Computed values

| Formula | Space group | System | Functional | Remark | Result | experiment |
|---|---|---|---|---|---|---|
| C2MoSi | #160 | - | PET-OMat-S (machine-learned potential) | - | shear modulus (Hill average) 66.31 GPa; Young's modulus (Hill average) 179.3 GPa; elastic constant C11 291.6 GPa; elastic constant C12 133.3 GPa; elastic constant C13 147.6 GPa; elastic constant C33 399.2 GPa | - |
| CaGaGeH | P3m1 | +2% biaxial strain in the (0001) plane, other dimensions held | r2SCAN meta-GGA | without LO-TO splitting | highest zone-center phonon 1243 cm-1 | - |
| stishovite (SiO2) | P42/mnm | - | DFT-LDA | - | formation energy -3.16 eV/atom | formation enthalpy -874.4 kJ/mol (stishovite, 298 K) |
| LiMg6MnO8 | #123 | - | rev-vdW-DF2 | - | density of states within about 0.4 eV of the Fermi level 0.050 states/eV per atom; largest spin moment on one atom 3.602 μB | - |
| ordered Cd0.75Zn0.25S | #215 | (001)-plane biaxial strain: -1% | Stillinger-Weber (force field) | - | lowest optical phonon at the zone centre (negative if imaginary) 130.4 cm⁻¹ | - |
| Ti2GaAl | Cmmm | -0.75% uniaxial strain along [010] | DFT (PBE) | without LO-TO splitting | highest zone-center phonon 335 cm-1 | - |
| M'-YTaO4 | P2/c | +3% biaxial strain in the (100) plane | PET-MAD-S 1.6 (machine-learned potential) | - | energy relative to the unstrained cell 17.05 meV/atom; mean in-plane stress, positive in tension 7.000 GPa | - |
| Si3TiV4 | #140 | (001) biaxial strain, ε∥ = +2.4%, ε⊥ = 0 | MACE-MPA-0 (machine-learned potential) | - | energy relative to the unstrained cell 22.19 meV/atom; mean in-plane stress, positive in tension 10.34 GPa | - |
| titanium aluminide (TiAl) | #129 | - | vdW-DF-cx | - | volume 16.4 Å³/atom | - |
| Mg2Cd3HgTe6 | Cm | +3% biaxial strain in the (100) plane, other dimensions held | DFT (PBE) | doubtful | energy relative to the unstrained cell 13.43 meV/atom | - |
| cubic antiperovskite AsBa3N | - | - | DFT (PBEsol) | doubtful: two programs disagree under PBEsol | volume 30.5 Å³/atom | - |
| ordered Sn0.5Ge0.5Se | #166 | - | rev-vdW-DF2 | - | volume 25.8 Å³/atom | - |
| Bi2GaLaO6 | #146 | - | DFT (PBE) | - | bulk modulus 91 GPa | - |
| Al2LuO6Y | #164 | (10-10)-plane biaxial strain: -1% | DFT (PBEsol) | - | electron effective mass 0.38 m_e | - |
| NiAs-type PtSn | #194 | - | DFT (PBE) | - | volume 20.9 Å³/atom | volume 19.91 Å³/atom (diffraction) |
| Cr3N4Ta3W2 | #99 | - | r2SCAN meta-GGA | - | density of states within about 0.4 eV of the Fermi level 0.333 states/eV per atom | - |
| Bi5SbS9 | - | sheet, +2% biaxial strain in its plane | HSE03 | - | calculated smallest direct gap 1.343 eV | - |
| AuGaMn2 | #123 | - | DFT (PBEsol) | - | density of states within about 0.4 eV of the Fermi level 0.608 states/eV per atom; largest spin moment on one atom 3.377 μB | - |
| CuBiO2 | P3m1 | at 8 GPa | MACE-MPA-0 (machine-learned potential) | - | volume 15.0 Å³/atom | - |
| Ba3HfO9Ti2 | #123 | - | SevenNet-l3i5 (machine-learned potential) | without LO-TO splitting | highest zone-center phonon 661 cm-1 | - |
| HfZrSe4 | - | sheet, +3% uniaxial strain along a shortest lattice vector | DFT-LDA | - | lattice constant a 3.806 Å; lattice constant b 6.344 Å; mean distance to the nearest neighbour 2.635 Å; height between the outermost atoms 3.091 Å; shortest distance from Se to its first shell of neighbours 2.625 Å; longest distance from Se to its first shell of neighbours 2.667 Å | - |
| TlScF4 | P4/mmm | +3% uniaxial strain along [001] | GW (G₀W₀@LDA) | - | calculated smallest direct gap 7.341 eV | - |
| hcp tantalum | #194 | - | PET-OMat-S (machine-learned potential) | without LO-TO splitting | highest zone-center phonon 182 cm-1 | - |
| MoNi | #166 | - | r2SCAN meta-GGA | - | calculated band gap 0.00 eV | - |
| GeBi2Te4 | R3m | - | rVV10 | - | formation energy -0.18 eV/atom | GeBi2Te4 (R-3m): formation enthalpy -114 kJ/mol |
| CoIn2N4Ti | #187 | - | PET-OMat-S (machine-learned potential) | - | bulk modulus 134 GPa | - |
| cubic perovskite NbO3Sr | - | under uniaxial strain of -1.5% in the [110] direction, other dimensions fixed | r2SCAN meta-GGA | doubtful | density of states within about 0.2 eV of the Fermi level 0.242 states/eV per atom | - |
| ordered AlSe0.5S0.5 | - | two-dimensional structure, in-plane εxx = εyy = -1% | MACE-MPA-0 (machine-learned potential) | - | lowest optical phonon at the zone centre (negative if imaginary) 70.85 cm⁻¹ | - |
| wurtzite silicon carbide | - | [0001] axis strained uniaxially by -1.5% | HSE06@PBE | - | calculated band gap 3.27 eV | unstrained SiC (2H, P63mc): band gap 3.2 eV |
| Ti2S2Te | I41md | - | DFT (PBE) | - | formation energy -0.91 eV/atom | - |
| zinc silicon nitride (ZnSiN2) | #156 | pressure: 6 GPa | PET-OMAD-S (machine-learned potential) | - | lowest optical phonon at the zone centre (negative if imaginary) 171.6 cm⁻¹ | - |
| AlIn2N3 | #156 | (10-10)-plane biaxial strain: +1% | DFT (PBEsol) | - | lattice constant c 16.75 Å; density 5.930 g/cm³; mean distance to the nearest neighbour 2.033 Å; shortest distance from N to its first shell of neighbours 1.882 Å; longest distance from N to its first shell of neighbours 2.204 Å; strain normal to the (10-10) plane -0.861 % | - |